Calculated properties

β-Mn2V2O7 by DFT (PBEsol) → largest local spin magnetic moment μ_spin 3.872 μB; vs experiment: Mn2V2O7 (alpha, triclinic, P-1): ordered moment = 5.19 μB (single crystal, for Mn, 4 K, single-crystal neutron diffraction refinement)
(1 0 0)-oriented Ti2TaRu3 surface (space group Cmmm), 8.7 Å slab by DFT (r2SCAN) → surface formation energy 2.52 J/m²
Sr2Ir2GaSi (space group P4mm), Al substituting for Si, 1 in 4 by r2SCAN+D3(BJ) → density of electronic states g(E) within roughly 0.4 eV on either side of the Fermi level 0.408 states/eV per atom
TaPd5Al (space group P4/mmm), tantalum-site vanadium, site fraction 1/4 by DFT (PBEsol) → density of electronic states g(E) within roughly 0.4 eV on either side of the Fermi level 0.276 states/eV per atom, spin polarization around the Fermi energy 48.77 %, total magnetization of the cell 1.46 μB, largest local spin magnetic moment μ_spin 1.453 μB